Computed values

r²SCAN predicts that Zr6Tl3N4 (space group P63/mmc) has a volume per atom of 16.6 Å³/atom. r2SCAN+rVV10 gives NbZr2Te2 (space group I4/mmm) a volume per atom of 24.5 Å³/atom. r2SCAN+rVV10 predicts that LaTe3 (lanthanum tritelluride) (space group Cmcm) has a volume per atom of 32.3 Å³/atom. r2SCAN+rVV10 predicts that V3O5 (trivanadium pentoxide) (space group Cmcm) has a volume per atom of 10.9 Å³/atom. When V3O5 (C2/c) is measured, the volume is 10.17 Å³/atom (diffraction). r2SCAN+rVV10 gives Ta2SrCs2O7 (space group I4/mmm) a volume per atom of 15.9 Å³/atom. r²SCAN gives Al8CO4N4 (space group P63mc) a volume per atom of 10.2 Å³/atom. r²SCAN gives L21 AlMnRh2 a volume per atom of 13.6 Å³/atom. r²SCAN predicts that MoZr2CN (space group Pmma) has a volume per atom of 13.3 Å³/atom. r²SCAN predicts that IrOs2P6 (space group Pnnm) has a volume per atom of 14.9 Å³/atom. r2SCAN+U gives Mn11Li4O24 (space group C2/m) a volume per atom of 10.5 Å³/atom. r2SCAN+rVV10 predicts that Fe2AlN3 (space group P3m1) has a volume per atom of 10.8 Å³/atom. r2SCANh gives Be49C17N10 (space group F-43m) a volume per atom of 6.7 Å³/atom. r2SCAN+rVV10 predicts that LuCuS2 (space group C2/m) has a volume per atom of 19.1 Å³/atom. Experiment gives LuCuS2 (Pnma) a volume of 20.06 Å³/atom (diffraction). r²SCAN predicts that HfGaOSe2 (space group R3m) has a volume per atom of 21.2 Å³/atom. r2SCAN+rVV10 predicts that PaS2Br (space group Cmcm) has a volume per atom of 24.1 Å³/atom. r²SCAN predicts that Mn2Sc (space group Cmcm) has a volume per atom of 16.7 Å³/atom.